PET-OMAD-S (machine-learned potential) predicts that a neutral Ge-site vacancy in Ca2GePd3 (R-3m) (24-atom cell, from the pure elements) has a defect formation energy of 2.44 eV.

TPSS predicts that Ga2InN3(100) surface (Cmc2_1) (9.9 Å film) has a calculated smallest valence-to-conduction band gap at the same k-point of 1.310 eV.

DFT (r2SCAN) gives Cd2ClP(11-20) surface (P3m1) (6.4 Å film) a γ_surf of 0.29 J/m².

DFT (r2SCAN) gives a neutral Bi vacancy (site 1 of 2) in CaCdBi4O12 (Pm) (36-atom cell, from the pure elements) (remark: doubtful: it includes the strain energy of another functional's geometry) a defect formation energy of 10.46 eV.

PBE+D3(BJ) gives BiSbSeTe2 (R3m) a unit-cell parameter a of 4.244 Å and a lattice constant c of 29.53 Å.

DFT-PBEsol predicts that InN2Sc(010) surface (Pna2_1) (10.6 Å film) has a γ_surf of 1.53 J/m².

DFT-PBEsol gives a Ga dopant on a Ge site in GeSiW (I4mm) (1 in 9) an energy of substitution of -0.11 eV.

PBE+D3 gives CdP8Zn3 (C222) a calculated energy gap of 0.74 eV.

DFT-PBEsol gives SeSn3Te2(10-10) surface (P-3m1) (15.1 Å film) a CBM depth below vacuum of 4.16 eV.

DFT-PBEsol predicts that the (110) surface of TlBi (F-43m) (19.4 Å film) (remark: doubtful: the cells may differ in a second way, such as a distortion that only some of them made, so their differences needn't come from the stated change) has a D(E) averaged from about 0.2 eV below to about 0.2 eV above EF of 0.201 states/eV per atom.

DFT-PBEsol predicts that Cd2S3Te2Zn3 (R3m) has a bulk modulus K of 56 GPa.

In the lab, MgF2 (P42/mnm) shows an electronic permittivity of 1.91 (rutile), a refractive index of 1.38 (at 500 nm) and a size of the birefringence of 0.012 (single crystal, at 589.3 nm). DFT-PBEsol gives rutile MgF2 (P42/mnm) a mean high-frequency relative permittivity of 1.999, a directionally averaged long-wavelength refractive index of 1.414 and a linear birefringence (e-ray index minus o-ray index) of 0.012.

DFT-PBE predicts that IrPd3 (Pm-3m) has a crystal density of 14.16 g cm⁻³, a nearest-neighbor distance averaged over all atoms of 2.768 Å, a unit-cell parameter a of 3.914 Å, an average distance between Pd and its 12 nearest neighbours of 2.768 Å and an average distance between Ir and its 12 nearest neighbours of 2.768 Å.

Experimentally, undoped N4Si3 (amorphous) has a band gap of 5.0 eV (approximate value). DFT (r2SCAN) predicts that a C dopant on a N site (site 1 of 2) in β-N4Si3 (3.12% C) has a calculated largest gap near EF of 2.867 eV and a calculated electronic gap between occupied and empty levels of 1.797 eV.

PBE+D3(BJ) predicts that GeN8SiSn2Zn4 (P1) has a hole conductivity effective mass (directional harmonic mean) of 0.478 m_e and a mixing energy relative to Zn2SnGeN4 and Zn2SnSiN4 in the Pc structure of 2.867 meV atom⁻¹.

Experimentally, HgTe (F-43m) has a shear modulus of 14.7 GPa, a Young's modulus of 39.4 GPa (290 K, Hill average from single-crystal stiffnesses), a C11 of 53.6 GPa (cubic), a C12 of 38.1 GPa (zincblende, 290 K), a C44 of 21.1 GPa (single crystal) and a Poisson's ratio of 0.35 (290 K, Hill average from single-crystal stiffnesses). PBE+D4 gives HgTe (F-43m) (remark: doubtful) a Voigt–Reuss–Hill shear modulus of 9.73 GPa, a Hill-averaged Young's modulus of 26.99 GPa, an elastic tensor component C11 of 46.56 GPa, an elastic tensor component C12 of 36.64 GPa, an elastic tensor component C44 of 15.23 GPa and an isotropic Poisson ratio (VRH) of 0.387.

PET-MAD-S 1.6 (machine-learned potential) predicts that neutral P on the Ga site (next to 3 As and 1 P) in AlAs2Ga3P2 (R3m) (32-atom cell, from the pure elements) has a defect formation energy of 2.30 eV.

rVV10 predicts that an ultrathin sheet of Al2Cl4CrMnO4 (Fmm2) (2 layers) has a largest local magnetic moment (spin contribution) of 3.235 Bohr magnetons.

r²SCAN+rVV10 gives Ca2TiSnO6 (R3) a volume per atom of 12.7 Å³/atom.

vdW-DF-cx predicts that V substituting for Hf in HfTiS4 (Cmmm) (1 in 4) (remark: doubtful: the moment doesn't fit the electron count, so bands are partly filled on this k-mesh) has a net spin magnetic moment per cell of 0.620 Bohr magnetons and a largest local magnetic moment (spin contribution) of 0.561 Bohr magnetons.

MACE-MPA-0 (machine-learned potential) gives a neutral Se-site vacancy in SeTeZr (P3m1) (27-atom cell, from the pure elements) (remark: doubtful: it includes the strain energy of another functional's geometry) a defect formation energy of 2.47 eV.

DFT-PBE predicts that Ge2Si2VW (Cmmm) has a formation energy per atom of -0.19 eV/atom.

DFT (r2SCAN) predicts that a neutral Sb-site vacancy (site 1 of 2) in a sheet of GeSb2Te4 (28-atom cell, from the pure elements) has a defect formation energy of 0.88 eV.

hybrid DFT (HSE06) gives Fe substituting for Pt (next to 2 S and 2 Te) in PdPt3S3Te (Pm) (16.7% Fe) (remark: doubtful: the moment doesn't fit the electron count, so bands are partly filled on this k-mesh) a calculated electronic gap between occupied and empty levels of 0.000 eV, a net spin magnetic moment per cell of 3.75 Bohr magnetons and a largest local magnetic moment (spin contribution) of 3.217 Bohr magnetons.